3C-SiC (F-43m), +0.5% biaxial strain in the (001) plane
functional: PET-MAD-S 1.6 (machine-learned potential)
volume: 10.4 Å³ per atom
lab value: unstrained SiC (F-43m): volume = 10.35 Å³/atom (diffraction)